MACE-MPA-0 (machine-learned potential) gives Hg2ZnTe3 (space group #156) a stiffness matrix element C44 of 13.43 GPa, a Poisson's ratio (Voigt–Reuss–Hill average) of 0.318, a longitudinal acoustic velocity (polycrystalline average) of 2.920 km/s, a transverse acoustic velocity vT in polycrystalline form of 1.508 km/s and a θD from elastic constants of 154.4 K.

PBEsol predicts that a nanosheet of ZrSn2S6 has an ionization potential (IP) of 6.66 eV.

PBE+U predicts that V7AgO12 (space group #12) has a magnetic moment per atom of 0.00 μB per atom.

PBE predicts that PdAuSn8 (space group C222) (+0.75% biaxial strain in the (001) plane) has a longest center-to-vertex distance in the Au coordination polyhedron of 2.946 Å and a (001) out-of-plane strain of -0.714 %.

GFN1-xTB (tight binding) predicts that ordered InP0.5As0.5 (space group #31) (uniaxially strained by -0.5% along [100]) has a volume of 27.2 Å³/atom.

r2SCAN predicts that gahnite (zinc aluminate) (+2.4% (001) biaxial strain) has a CBM effective mass of 0.36 m_e.

PBEsol predicts that Al3P2As (space group #156) (-2.4% (0001) biaxial strain) has a volume of 20.5 Å³/atom.

HSE06@PBE gives ordered Sn0.5Ge0.5O2 (space group #109) a calculated direct gap Eg,dir of 2.453 eV.

PBEsol predicts that ordered ZnS0.5Te0.5 (space group #156) (-0.75% (11-20) biaxial strain) has a total energy per atom referenced to zero strain of 1.045 meV atom⁻¹ and an average in-plane normal stress (+ tensile, − compressive) of -0.845 GPa.

PBEsol gives hexagonal Ni2In (space group #194) a lattice parameter a of 4.245 Å, a lattice parameter c of 5.159 Å, a mass density of 9.579 g/cm3 and an average nearest-neighbor distance ⟨dNN⟩ of 2.494 Å. Experiment gives Ni2In (P63/mmc) a = 4.18, c = 5.15 Å (NiAs type, composition may deviate from nominal).

PBEsol+D3(BJ) gives Li2S (space group Fm-3m) a lowest zone-centre optic mode frequency (negative when imaginary) of 372.0 cm^-1.

PBE gives ordered Sc0.5In0.5N (space group #12) a Hill shear modulus of 105.6 GPa and an E_Hill of 264.5 GPa.

PBE gives thallium arsenic selenide (Tl3AsSe3) (space group #160) (at a pressure of 3 GPa) a volume of 27.6 Å³/atom. In experiments on Tl3AsSe3 (R3m) at ambient pressure, the volume is 28.50 Å³/atom (diffraction).

revPBE predicts that IrNi3Ge2Si2 (space group #6) (+2% (001) biaxial strain) has a N(E) within ~0.2 eV of EF of 0.315 states/eV per atom, a total energy per atom referenced to zero strain of 7.648 meV atom⁻¹ and an average in-plane normal stress (+ tensile, − compressive) of 4.317 GPa.

LDA predicts that titanium monosilicide (TiSi) (space group #216) has a ΔE relative to Pnma of 1560 meV atom⁻¹.

PBEsol predicts that TeMoSe6 (space group #123) (at a pressure of 5 GPa) has a N(E) within ~0.2 eV of EF of 0.656 states/eV per atom.